## RbBrI6 (space group R-3m), on the lattice of KBrI6
PBEsol results
electron band mass: 0.22 m₀

## Cr2TaMoC4 (space group Pmm2), +1.5% uniaxial strain along [010]
HSE06 results
calculated band gap: 0.00 eV

## FeCu2Al4 (space group R-3m), R-3m order with 50% unlike pairs
rMS-RPBEl results
remark: doubtful: the average over energy may be far from the value at the Fermi level itself, and can even change the other way
mean density of states in a window of roughly ±0.4 eV centred on E_F: 0.412 states/eV per atom

## Ca3Au2AgIn3 (space group P-62m)
SG4 results
mean atomic volume: 23.1 Å3/atom

## Ni3GeS4 (space group Amm2)
HSE06 results
calculated band gap: 0.00 eV

## chalcopyrite BeCN2
HSE03 results
mean atomic volume: 6.0 Å3/atom

## CaYLi2Ga2 (space group P-3m1)
PBEsol results
mean density of states in a window of roughly ±0.2 eV centred on E_F: 0.708 states/eV per atom

## VPt2SSe5 (space group P3m1), spins ferromagnetic
LDA results
magnetic moment: 0.14 μB/atom

## Mg2GeO4 (space group Fd-3m), at 2.5 GPa
rigid-ion Morse (force field) results
mean atomic volume: 10.2 Å3/atom
observed: Mg2GeO4 (Fd-3m) at ambient pressure: volume = 10.01 Å³/atom (diffraction)

## Fe4CoPd2Ni (space group I4/mmm), -1.2% biaxial strain in the (001) plane
PBEsol+DMFT results
maximum long-time d-shell magnetic moment in the paramagnetic phase: 2.324 Bohr magnetons
largest instantaneous d-shell magnetic moment: 2.642 Bohr magnetons

## Sn2Si2CGe3 (space group Cmm2), +3% shear strain between [001] and [010]
PBEsol results
mean density of states in a window of roughly ±0.2 eV centred on E_F: 0.213 states/eV per atom
strain energy: 2.458 meV/atom
σ_shear: 1.207 GPa

## BePb4S5 (space group R-3m)
MACE-MPA-0 (machine-learned potential) results
mean atomic volume: 23.7 Å3/atom

## Hf3Ta2WN6 (space group P3m1), +3% uniaxial strain along [11-20]
r2SCAN-L results
mean density of states in a window of roughly ±0.4 eV centred on E_F: 0.337 states/eV per atom

## Ga4Al2N5P (space group Cm), at 4 GPa
r2SCAN results
a: 12.05 Å
lattice parameter b: 3.247 Å
c: 7.714 Å
mass density: 4.945 g/cm^3
mean NN distance: 1.948 Å
d_min(P–first shell): 2.187 Å

## Pb2SeTe (space group P3m1)
r2SCAN+rVV10 results
calculated band gap: 1.22 eV
observed: PbSe0.5Te0.5 (alloy, Fm-3m): band gap = 0.3 eV (300 K, optical gap)

## NiAl3 (space group Pmmm), +0.8% biaxial strain in the (001) plane
PBEsol results
mean density of states in a window of roughly ±0.2 eV centred on E_F: 0.402 states/eV per atom
mean magnitude of the group velocity on the Fermi surface: 7.628 10⁵ m/s
strain energy: 0.783 meV/atom
mean in-plane stress σ_∥ (positive = tensile): 0.466 GPa

## Zr2Au2C (space group R-3m)
r2SCAN results
K_0: 141 GPa

## LiHfRhGe (space group F-43m)
LDA results
ν_H: 0.294
polycrystalline longitudinal sound velocity: 5.085 km s⁻¹
shear sound speed (polycrystalline): 2.745 km s⁻¹
elastic-constant Debye temperature T_D: 376.0 K

## Co3Zn (space group Imm2)
MACE-MPA-0 (machine-learned potential) results
lowest zone-centre optic mode frequency (negative when imaginary): 113.8 cm⁻¹

## body-centered cubic Ge (space group Im-3m)
HSE06 results
mean density of states in a window of roughly ±0.2 eV centred on E_F: 0.431 states/eV per atom
mean magnitude of the group velocity on the Fermi surface: 18.20 10⁵ m/s

## NaClF (space group I4/mmm)
PBEsol results
mean atomic volume: 17.1 Å3/atom

## Ti2Co3Ir (space group R-3m), +3.38% shear strain between [11-20] and [0001]
PET-OMAD-S (machine-learned potential) results
strain energy: 5.384 meV/atom
σ_shear: 4.004 GPa

## LaTlSe2 (space group R-3m)
PBEsol results
elastic-constant Debye temperature T_D: 186.5 K

## C3H5N9 (space group P-1), -2% biaxial strain in the (001) plane
r2SCAN results
electron band mass: 2.32 m₀